Computed values

Mn5In (No. 65) | r2SCAN+SOC (remark: doubtful) | calculated E_gap 0.00 eV
NiPt (No. 51), at 9 gigapascals | PBEsol+SOC | electronic density of states near the Fermi level (within about 0.2 eV) 1.667 states/eV per atom | maximum spin magnetic moment on a single atom 0.584 μB | largest magnitude of the atomic orbital moment μ_L 0.077 μB [measured: Ni0.5Pt0.5 (alloy, Fm-3m) at ambient pressure: ordered moment = 0.28 μB (for Ni, magnetic diffuse neutron scattering)]
Pt2NiCoAl6 (P3m1) | MACE-MPA-0 (machine-learned potential) | Hill shear modulus 72.92 GPa | polycrystalline Young's modulus (Hill) 188.8 GPa | second-order elastic constant C11 230.7 GPa | second-order elastic constant C12 96.67 GPa | second-order elastic constant C13 114.2 GPa | second-order elastic constant C33 277.2 GPa
CePt (Cmcm) | rSCAN | magnetization M 0.30 μB/atom
Cu3BiS4 (No. 215) | DFT (LDA) | electronic density of states near the Fermi level (within about 0.2 eV) 0.606 states/eV per atom
Ta5WCo4 (No. 123) | DFT-PBEsol | mean atomic volume 14.4 Å3/atom
Mg2CoAl (No. 194) | TPSS | electronic density of states near the Fermi level (within about 0.2 eV) 0.774 states/eV per atom
ScAsSb (P4/nmm) | SevenNet-0 (machine-learned potential) | lowest Γ-point phonon frequency excluding acoustic modes (imaginary reported as negative) -64.63 cm⁻¹
RhIn (No. 12) | DFT-r2SCAN | power reflection coefficient at 589 nm 52.09 % | n at 589 nm 2.360 | 589 nm extinction coefficient 2.901 | n at 193 nm 1.691 | 193 nm extinction coefficient 2.067
CuAgSb2N4 (No. 82) | DFT-PBEsol | lowest Γ-point phonon frequency excluding acoustic modes (imaginary reported as negative) 53.54 cm⁻¹
Bi2VAsO8 (No. 82), with the lattice vectors of Y2VAsO8 | HSE06+BSE | E_B of the lowest-lying direct exciton 0.396 eV | E_opt (first bright exciton) 2.974 eV | strong-absorption edge at α = 10 × 10⁴ cm⁻¹ 2.825 eV | power reflection coefficient at 589 nm 20.13 % | n at 589 nm 2.627
NaLiSnTeO6 (No. 146) | SevenNet-l3i5 (machine-learned potential) (remark: without LO-TO splitting) | ω_max(Γ) 652 cm⁻¹
high-temperature trivanadium pentoxide (No. 15), at 7.5 gigapascals | DFT-r2SCAN | lattice parameter a 9.927 angstrom | b lattice parameter 4.930 angstrom | unit-cell edge length c 6.939 angstrom | calculated density 4.912 g/cm3 | mean nearest-neighbor separation 1.885 angstrom | minimum first-shell coordination distance d_min of V 1.812 angstrom [measured: V3O5 (Magnéli phase, P2/c) at ambient pressure: density = 4.76 g/cm³]
2H-zinc monosulfide, +3.6% [1-100]/[11-20] shear strain | DD-r2SCANH | calculated E_gap 3.72 eV [measured: unstrained ZnS (2H, P63mc): band gap = 3.91 eV (2 K, gap at Gamma)]
Te (P41) | rev-vdW-DF2 (remark: doubtful) | lattice parameter a 4.299 angstrom
VTi2Si2C5 (No. 156) | MACE-MPA-0 (machine-learned potential) | lowest Γ-point phonon frequency excluding acoustic modes (imaginary reported as negative) 80.33 cm⁻¹